{"formula": "chalcopyrite AlCuS2", "xc": "MPB, on r²SCAN with the gap of HSE06", "minimum waveguide pitch (two guides, λ = 1310 nm) [nm]": 1517}
{"formula": "CdTe", "sg": "F-43m", "case": "temperature: 300", "xc": "Boltzmann equation in PET-MAD, on a structure that the potential relaxed and DFT didn't", "κ_C/(κ_P + κ_C) at 300 K (phonon BTE, ML potential) [%]": 2.10, "four-phonon scattering fraction for heat-carrying phonons at 300 K (BTE, MLIP) [%]": 37.3, "Λ at κ_cum/κ_L = 0.5 (MLP-based phonon BTE, 300 K) [nm]": 174.1, "BTE-calculated a-axis lattice thermal conductivity κ_L at T = 300 K using a machine learning potential (MLP) [W m-1 K-1]": 5.61, "phononic thermal conductivity κ_ph parallel to the crystallographic b axis at 300 K from the BTE with a machine learning potential (MLP) [W m-1 K-1]": 5.61, "κ_L,c(300 K) from MLIP + phonon BTE [W m-1 K-1]": 5.61, "experiment": "thermal conductivity 7.5 W/(m K) (300 K), thermal conductivity 0.06 W/(cm K) (zincblende)"}